formula  space group  system  method  result  experiment
RuO4  No. 15  +1.5% equibiaxial strain in (100), other strain components zero  HSEsol  calculated lowest direct bandgap 3.605 eV  -
HfSSe  No. 156  -  hybrid DFT (HSE06)  calculated lowest direct bandgap 2.464 eV  -
hexagonal ZnS  -  -  DFT-PBE  calculated lowest direct bandgap 2.004 eV  band gap = 3.91 eV (2H, 2 K, gap at Gamma)
ordered InTe0.25Se0.625S0.125  -  2D sheet, uniaxial strain ε_yy = +1.5%, y in-plane and ⊥ shortest lattice vector  HSE06@PBE  calculated lowest direct bandgap 2.130 eV  -
Ga2AlAs3  No. 156  -  WC  calculated lowest direct bandgap 0.599 eV  -
Mg2PbZnTe4  No. 160  cell parameters taken from Mg2HgZnTe4  DFT-PBE  calculated lowest direct bandgap 1.351 eV  -
ordered AlAs0.5Sb0.5  No. 160  uniaxial strain ε = +1% along [11-20]  GLLB-SC  calculated lowest direct bandgap 1.069 eV  -
MnSeO4  No. 63  (001)-layered antiferromagnetic order  hybrid DFT (HSE06)  calculated lowest direct bandgap 3.716 eV; largest atomic spin magnetic moment 4.583 Bohr magnetons  MnSeO4 (α, NiSO4 type, Cmcm): ordered moment = 4.76 μB (for Mn, 5 K, neutron diffraction)
ordered Mg0.375Cd0.125Zn0.5O  No. 6  ε_biax = +2.4% in the (001) plane  HSE06@PBE  calculated lowest direct bandgap 2.976 eV  -
In3P2As  No. 25  ε_biax = +1% in the (001) plane  PBE0  calculated lowest direct bandgap 1.550 eV  -
CaCl2  -  sheet  DFT (LDA)  calculated lowest direct bandgap 5.808 eV  -
ordered Ba0.5Sr0.5TiO3  No. 25  at p = 3 GPa  DFT-PBE  calculated lowest direct bandgap 2.148 eV  Ba0.5Sr0.5TiO3 (alloy, Pm-3m): smallest direct gap = 3.96 eV (film, optical transmittance)